First-principles data

GLLB-SC run on Sc2SeTe2, 2D form finished: hole mass (harmonic mean over directions) = 0.232 m_e
GGA-PBEsol run on SrAgSF (space group P4/nmm), -1.2% uniaxial strain along [001] finished: volume = 18.1 Å³ per atom
PBE+D3 run on ordered CuIn0.5Al0.5O2 (space group P-6m2, No. 187), at 2 GPa (remark: doubtful: the differences between the cells may be largely numerical noise or rounding) finished: electron effective mass = 0.60 electron masses
GGA-PBE run on Pb2MgMoO6 (space group C2/m, No. 12) (remark: doubtful) finished: hole mass (harmonic mean over directions) = 0.704 m_e
DFT-LDA run on Li2NbOsO6 (space group R3), +1.2% biaxial strain in the (0001) plane finished: volume = 10.1 Å³ per atom
GFN1-xTB (tight binding) run on laitakarite (Bi4Se3) (space group R-3m), +1% biaxial strain in the (11-20) plane finished: volume = 27.8 Å³ per atom; vs experiment: unstrained Bi4Se3 (R-3m): volume = 30.08 Å³/atom (diffraction)
GGA-PBEsol run on DyFePt4 (space group P-6m2, No. 187) finished: density of states within about 0.2 eV of the Fermi level = 1.692 states/eV per atom, spin polarisation near the Fermi level = -56.21 %, largest spin moment on one atom = 4.574 μB
PET-OMat-S (machine-learned potential) run on Mg2CdZn5Te8 (space group R3m) finished: shear modulus (Hill average) = 16.96 GPa, Young's modulus (Hill average) = 44.43 GPa, elastic constant C11 = 63.70 GPa, elastic constant C12 = 29.31 GPa, elastic constant C13 = 22.56 GPa, elastic constant C33 = 74.89 GPa
non-SCC DFTB (tight binding) run on SiO2 (space group P6_222, No. 180), +3% uniaxial strain along [0001] finished: energy relative to the unstrained cell = 3.653 meV/atom, uniaxial stress, positive in tension = 3.119 GPa
MACE-MPA-0 (machine-learned potential) run on GeBiInTe4 (space group I-4m2, No. 119), at 4 GPa finished: volume = 30.3 Å³ per atom
HSE run on Cu2ZnSnSe4 (space group I-42m, No. 121) finished: calculated smallest direct gap = 0.604 eV; vs experiment: Cu2ZnSnSe4 (I-4): band gap = 1.0 eV
HSE06@PBE run on anatase HfO2, +1% biaxial strain in the (001) plane finished: calculated band gap = 6.18 eV; vs experiment: unstrained HfO2 (phase not stated): band gap = 6.0 eV
r²SCAN run on TaVS5 (space group I4mm, No. 107) finished: density of states within about 0.2 eV of the Fermi level = 0.545 states/eV per atom
rev-vdW-DF2 run on Sn2SbNbO6 (space group Amm2, No. 38) finished: hole mass (harmonic mean over directions) = 0.604 m_e
r²SCAN run on CoFePt6 (space group I4/mmm, No. 139) finished: density of states within about 0.4 eV of the Fermi level = 0.795 states/eV per atom, largest spin moment on one atom = 3.546 μB
HSEsol run on ordered GaP0.5As0.5 (space group Pmn2_1, No. 31) finished: calculated band gap = 1.63 eV; vs experiment: GaP0.5As0.5 (alloy, F-43m): band gap = 2.0 eV (300 K)
AM05 run on Fe3Co2Mn (space group P-3m1, No. 164), +2% biaxial strain in the (10-10) plane, other dimensions held finished: density of states within about 0.2 eV of the Fermi level = 0.994 states/eV per atom, spin polarisation near the Fermi level = 28.92 %, largest spin moment on one atom = 2.621 μB
r²SCAN run on PbSnO2Se (space group I4mm, No. 107), at 3 GPa finished: density of states within about 0.2 eV of the Fermi level = 0.325 states/eV per atom
r²SCAN run on YGaAl2N4 (space group P3m1, No. 156) finished: volume = 12.4 Å³ per atom
r²SCAN run on La2CrNiO6 (space group Fm-3m, No. 225) finished: volume = 11.5 Å³ per atom
r²SCAN run on Mg2MnAs2O9 (space group I4cm, No. 108) finished: magnetic moment = 0.21 μB per atom
PET-OMAD-S (machine-learned potential) run on HgIn (space group R-3m), -2.25% biaxial strain in the (0001) plane finished: volume = 24.1 Å³ per atom; vs experiment: unstrained HgIn (R-3m): volume = 24.34 Å³/atom (diffraction)
r²SCAN run on BaCuHfO4 (space group I4mm, No. 107), at 8 GPa (remark: doubtful) finished: density of states within about 0.2 eV of the Fermi level = 0.090 states/eV per atom
GGA-PBE run on wurtzite InN (space group P63mc), -2.25% biaxial strain in the (11-20) plane finished: lowest optical phonon at the zone centre (negative if imaginary) = 80.70 cm⁻¹